crystal & symmetry & case & functional & theoretical band gap [eV] & experiment \\
\hline
Cs2TeI6 & Fm-3m, no. 225 & - & r2SCAN+D4 & 1.44 & optical gap 1.52 eV (optical) \\
Na2H2OSe & Pm, no. 6 & under 12 GPa pressure & mBJ & 2.90 & - \\
WGeSi & I4mm, no. 107 & +3% biaxial strain parallel to (001) & DFT (PBEsol) & 0.00 & - \\
Sc3BiO6 & R3, no. 146 & uniaxial strain ∥ [0001]: +1% & DFT (PBE) & 3.14 & - \\
tetragonal Ru2Si3 & - & - & HSE06 hybrid DFT & 0.93 & band gap 0.44 eV (high-temperature, thermal gap) \\
rock-salt LiBr & Fm-3m & - & GW (G₀W₀@PBE) & 7.44 & band gap 7.6 eV (rock salt, mostly low-temperature values) \\
MgZnTe2 & P-4m2, no. 115 & - & PBE+D3 & 1.62 & - \\
SnGe & P3m1, no. 156 & +1% biaxial strain parallel to (0001) & HSE03 & 0.00 & - \\
CdHgI4 & P-4m2 & -1.5% biaxial strain in the (001) plane & PBE+D3 & 1.54 & - \\
NaBrF2 & R-3m, no. 166 & lattice parameters set to NaIF2 values & AM05 & 2.79 & - \\
Ti4ZnSnN2 & P-6m2, no. 187 & +0.5% biaxial strain parallel to (0001) & optB86b-vdW & 0.00 & - \\
ZrMo2O8 & P-3m1 & +0.75% biaxial strain in the (0001) plane & HSE06@PBE & 4.90 & - \\